Simulation summary

## orthorhombic niobium tungsten oxide (NbW₃O₈) in C222
PBE results
theoretical band gap: 0.0 eV

## orthorhombic potassium copper arsenide (K₂CuAs) in Cmcm, pressure: 4.5 GPa
PBEsol0 results
theoretical band gap: 2.6 eV

## monoclinic cobalt hafnium zirconium silicide (Co₆HfZr₂Si₆) in C2/m, ε_[100] = +1.5%, uniaxial
MS2 results
theoretical band gap: 0.0 eV

## orthorhombic manganese telluride (MnTe) in Cmc2₁, ε_[010] = +1.5%, uniaxial
HSEsol results
remark: doubtful: the step to a band edge, which was taken from another method's bands, may not hold here
theoretical band gap: 2.9 eV
expt.: unstrained MnTe (NiAs type, P63/mmc): band gap 1.3 eV (bulk crystal)

## tausonite (SrTiO₃), ε_[111] = -2.4%, uniaxial
TPSS results
theoretical band gap: 2.0 eV
expt.: unstrained SrTiO3 (Pm-3m): band gap 3.2 eV (bulk)

## orthorhombic SbB₃N₄ in Pmm2, pressure: 1.5 GPa
WC results
theoretical band gap: 0.0 eV

## akimotoite (MgSiO₃) in R-3
GW (G0W0@PBEsol) results
theoretical band gap: 9.0 eV
expt.: MgSiO3 (enstatite, Pbca): band gap 8.8 eV (300 K, normal-incidence specular reflectance)

## trigonal ordered ZnS₀.₆₂₅Se₀.₃₇₅ in P3m1, under biaxial strain of -1% in the (0001) plane
HSE06@PBE results
theoretical band gap: 2.5 eV

## tetragonal Ga₂AlSbAs₂ in I-4m2
HSE06@PBE results
theoretical band gap: 0.8 eV

## titanium vanadium oxide (TiVO₄), 2D sheet, in-plane εxx = εyy = +1.6%
LDA (VWN) results
theoretical band gap: 0.0 eV

## monoclinic ordered YSc₀.₅In₁.₅N₃ in C2
LDA results
theoretical band gap: 1.3 eV

## HfSiO4 in P2
HSE06@PBE results
theoretical band gap: 6.5 eV
expt.: HfSiO4 (amorphous): band gap 6.0 eV

## tetragonal intermetallic Zr₂Al in I4/mcm, under biaxial strain of +1.6% in the (001) plane
PBE results
theoretical band gap: 0.0 eV
expt.: unstrained Zr2Al (phase not stated): band gap 0 eV (metallic, no gap)

## monoclinic CuScSi₂O₆ in C2/c
LDA+U results
theoretical band gap: 3.1 eV

## VSeTe, 2D sheet, in the MoSeTe lattice
HSE06 results
theoretical band gap: 0.5 eV

## rhombohedral AlB₃N₄ in R3m, pressure: 0.5 GPa
r2SCAN+rVV10 results
theoretical band gap: 0.7 eV

## cubic lead zirconium oxide (PbZrO₃) in Pm-3m, pressure: 5 GPa
PBEsol results
theoretical band gap: 2.4 eV

## alpha-PbF₂
PW91 results
theoretical band gap: 4.3 eV
expt.: PbF2 (Fm-3m): band gap 5.84 eV (298 K, reflectance)

## cubic perovskite KTaO₃
GW (G0W0@LDA) results
theoretical band gap: 3.6 eV
expt.: band gap 3.5 eV (perovskite, approximate)

## tetragonal strontium lead hafnium oxide (SrPbHf₂O₆) in P4/mmm, in the SrCaHf₂O₆ lattice
HSE06@PBE results
theoretical band gap: 4.9 eV

## trigonal tungsten ruthenium nitride (WRuN₂) in P3m1, pressure: 10 GPa
PBEsol results
theoretical band gap: 0.0 eV

## rock-salt MgSe in Fm-3m
LDA results
theoretical band gap: 1.6 eV
expt.: MgSe (zinc blende, F-43m): band gap 4.05 eV (300 K)

## MgZn3S4 in Pm, +2.4% uniaxial strain along [010], other dimensions held
GLLB-SC results
theoretical band gap: 3.9 eV
expt.: Zn0.75Mg0.25S (alloy, P63mc): band gap 3.95 eV (film, 300 K, optical transmission)

## rhodochrosite (MnCO₃), ferromagnetic (10-10) planes stacked antiferromagnetically
PBE results
theoretical band gap: 2.1 eV

## monoclinic ordered AsSbS₁.₅Te₁.₅ in C2/m
HSE06 results
theoretical band gap: 0.5 eV

## orthorhombic intermetallic Ba₁₀InAl₁₀Bi in Pmm2, under biaxial strain of +0.8% in the (001) plane
PBE results
theoretical band gap: 0.0 eV

## GaB2As2Sb in P3m1
r2SCAN results
theoretical band gap: 0.3 eV

## rhombohedral In₃SbTe₆ in R3m, in the Bi₃SbTe₆ lattice
vdW-DF-cx results
theoretical band gap: 0.0 eV

## bismuth telluride (Bi₂Te₃), 2D sheet
HSE06 results
theoretical band gap: 1.4 eV

## M'-YTaO₄, under biaxial strain of -2.25% in the (001) plane
LDA results
theoretical band gap: 4.0 eV
expt.: unstrained YTaO4 (P2/c): band gap 5.1 eV (powder, absorption edge and luminescence excitation)

## orthorhombic copper tantalum sulfide (CuTaS₃) in Pnma, ε_[001] = -1.5%, uniaxial
PBEsol results
theoretical band gap: 0.3 eV
expt.: CuTaS3 (Pnma): optical gap 1.0 eV (roughly, at an unstated temperature, by diffuse reflectance, on a powder)

## Ba2LaAg5Te6 in C2/m
HSE06@PBE results
theoretical band gap: 1.5 eV